First-principles data

formula & space group & experiment & theory & remark & volume [Å³/atom] \\
\hline
Ga$_{4}$In$_{2}$PSb$_{5}$ & P3m1 & - & BEEF-vdW & - & 31.2 \\
SnC$_{2}$N$_{2}$S$_{2}$ & P-1 & volume 19.85 Å³/atom (diffraction) & r2SCAN+rVV10 & - & 19.5 \\
Ba-Sc-Sn compound BaScSn & P4/nmm & - & SevenNet-l3i5 (machine-learned potential) & doubtful: it relaxed to a cell whose proportions differ from the given one's by over 8% & 34.8 \\
MgPt & P4/mmm & - & r2SCAN-L & - & 15.6 \\